Calculations on NbPt4Se8Te2 (P3m1) (at 1 GPa) with r2SCAN+D3(BJ) yield a lattice constant a of 3.731 Å, a lattice constant c of 27.08 Å, a density of 8.956 g/cm³, a mean distance to the nearest neighbour of 2.556 Å, a shortest distance from Pt to its first shell of neighbours of 2.507 Å and a longest distance from Pt to its first shell of neighbours of 2.614 Å.
Calculations on MgTl2P2 (P63/mmc) with r²SCAN yield an elastic constant C33 of 108.9 GPa, an elastic constant C44 of 14.76 GPa, a Poisson's ratio (Hill average) of 0.299, a longitudinal speed of sound in a polycrystal of 3.488 km/s, a transverse speed of sound in a polycrystal of 1.867 km/s and an elastic Debye temperature of 214.8 K.
With PET-MAD-S 1.6 (machine-learned potential), we obtain for Na2LaBiSe4 (P2/m, No. 10) a shear modulus (Hill average) of 22.26 GPa, a Young's modulus (Hill average) of 55.09 GPa, a Poisson's ratio (Hill average) of 0.237, a longitudinal speed of sound in a polycrystal of 3.488 km/s, a transverse speed of sound in a polycrystal of 2.047 km/s and an elastic Debye temperature of 223.2 K.
With SevenNet-l3i5 (machine-learned potential), we obtain for MoAu5 (P2/m, No. 10) an energy of formation of 0.21 eV per atom.
With PBEsol+DMFT, we obtain for Sr2RuBiO6 (Fm-3m, No. 225) a computed band gap of 0.25 eV.
Calculations on ZrSi4C5 (R3m, No. 160) with GGA-PBEsol yield a lowest optical phonon at the zone centre (negative if imaginary) of 33.74 cm⁻¹.
With r2SCAN+D3(BJ), we obtain for MgV2O2F8 (C2/m, No. 12) (at 1 GPa) a volume of 13.3 Å³ per atom.
Calculations on corundum-type indium oxide (-1.5% [1-100] uniaxial strain) with PET-MAD-S 1.6+D3(BJ) (machine-learned potential) yield a volume of 12.6 Å³ per atom. Experiment gives unstrained In2O3 (R-3c) a volume of 12.61 Å³/atom (diffraction).
Calculations on ordered LaTiHf0.5Zr0.5Pt2 (C222, No. 21) with GGA-PBEsol yield an elastic Debye temperature of 227.2 K.
Calculations on PbSnZnTe3 (I4mm, No. 107) with r²SCAN yield an energy of formation of -0.28 eV per atom.
With TM, we obtain for ordered CdS0.8Se0.2 (I4/m, No. 87) (-2% [001] uniaxial strain) a median energy of the optical transitions of 4.567 eV, an energy relative to the unstrained cell of 3.517 meV/atom and a uniaxial stress, positive in tension of -2.623 GPa.
Calculations on W6NiGa (Pm-3, No. 200) with r²SCAN yield a reflectance at 589 nm of 58.73 %, a refractive index at 589 nm of 3.872 and a refractive index at 193 nm of 1.922.
Calculations on YAu2GaAl (P4/nmm, No. 129) with MS-B86bl yield a volume of 19.6 Å³ per atom.
With GGA-PBEsol, we obtain for antiperovskite FeCo3N (+1.2% [110] uniaxial strain) a net moment of 1.47 μB per atom.
Calculations on Pt2AuCu2Pd3 (C2/m) (+2.4% uniaxial strain along [010]) with r²SCAN yield a density of states within about 0.2 eV of the Fermi level of 0.750 states/eV per atom, an energy relative to the unstrained cell of 2.726 meV/atom and a uniaxial stress, positive in tension of 2.716 GPa.
Calculations on CaTiBr5 (C2/c, No. 15) with N12 yield a net moment of 0.14 μB per atom.